Simulation summary

ZnSnN<sub>2</sub> (11-20) surface in P-6m2, 5.4 Å film
functional: DFT-PBEsol
calculated bandgap: 0.00 eV

In<sub>2</sub>Ga (001) surface in I4/mmm, 6.3 Å film
functional: DFT-PBE
calculated bandgap: 0.00 eV

Co<sub>2</sub>Cu<sub>2</sub>Al (001) surface in I4/mmm, 21.9 Å film
functional: DFT-PBEsol
calculated bandgap: 0.00 eV

CdZnO<sub>2</sub> (11-20) surface in P3m1, 6.9 Å film
functional: hybrid DFT (HSE06)
calculated bandgap: 2.23 eV

AuNiSn in I4/mmm, (001) surface, 18.8 Å film
functional: DFT (r2SCAN)
calculated bandgap: 0.00 eV

Cs<sub>4</sub>HfZrI<sub>8</sub>Br<sub>4</sub> in C2/m
functional: DFT-PBEsol
calculated bandgap: 1.72 eV

cubic Mg<sub>2</sub>Ge (311) surface, 17.3 Å film
functional: HSEsol
calculated bandgap: 0.35 eV
observed: bulk Mg2Ge (Fm-3m): band gap = 0.54 eV (polycrystal)

In<sub>2</sub>SeS in R3m, nanosheet, 1 layer
functional: r²SCAN+D4
calculated bandgap: 2.11 eV